Compound  Space group  System  Method  Remark  Volume per atom [Å3/atom]  observed
tetragonal Ag1 Au1 Ru4 Y6  I4/mmm  -  DFT (PBEsol)  -  20.1  -
trigonal C1 Sn1 Y1 Zr1  P-3m1  -  DFT-LDA  -  19.1  -
tetragonal Ag1 Ti1  P4/mmm  -  DFT (PBEsol)  -  16.2  volume = 17.17 Å³/atom (diffraction)
orthorhombic Cl4 K3 Na1  Cmmm  -  optB88-vdW  -  28.5  -
tetragonal Ba1 Mg1 Si1  P4/nmm  -  DFT-LDA  -  27.5  volume = 27.88 Å³/atom (diffraction)
wolframite-type ScTaO4  P2/c  -  HSE12s  -  11.5  -
trigonal Na1 Se2 Y1  P-3m1  -  DFT (PBEsol)  -  25.4  -
triclinic Ag4 S3 Se5 Si2 Zn2  P1  -  PET-OMAD-S (machine-learned potential)  -  22.2  -
Be2SiGeP3Sb  P1  -  r2SCAN meta-GGA  -  18.8  -
cubic Mo1 Ta1 W1 Zr1  F-43m  -  DFT (PBEsol)  -  17.2  -
orthorhombic Al1 Au1  Pnma  -  HSE06 hybrid DFT  -  17.2  -
trigonal Ba1 S3 Sr2  P-3m1  -  DFT-LDA  -  27.5  -
triclinic Al1 Ga1 In4 N4 Sb2  P1  -  DFT (PBEsol)  -  18.1  -
Cu3Ti-type Cu3Sn  -  (001)-plane biaxial strain: +0.8%  r2SCAN+SOC  -  14.1  unstrained Cu3Sn (Pmmn): volume = 14.05 Å³/atom (diffraction)
orthorhombic Al1 In4 P4 Sb1  Imm2  -  HSE03  -  26.3  -
HfCo3B  Pm-3m  -  HSE06 hybrid DFT  -  11.0  -
orthorhombic Cd1 Mg1 Se2 Te4 Zn4  C222  -  r2SCAN+SOC  -  28.3  -
trigonal C1 Si5  P3m1  at 2 gigapascals  MACE-MPA-0 (machine-learned potential)  -  16.7  -
CuPdZnGa  F-43m  -  DFT (PBEsol)  -  13.4  -
monoclinic Ag2 Ge1 Hg1 S2 Te2  C2  uniaxial strain ε = -4.5% along [010]  DFT (PBEsol)  -  26.0  -
monoclinic Ac4 N2 Se3  C2/m  -  r2SCAN meta-GGA  doubtful: this method may have relaxed the cell to another structure than the given one  29.7  -
monoclinic Al4 Cu1 Ir1  C2/m  -  HSE06 hybrid DFT  -  14.2  -
triclinic Hg1 Mn3 Te4  P1  uniaxial strain ε = -3% along [010]  r2SCAN meta-GGA  -  32.0  -
rhombohedral Al1 Bi1 O6 Zn2  R3  (11-20)-plane biaxial strain: -1%  r2SCAN meta-GGA  -  10.7  -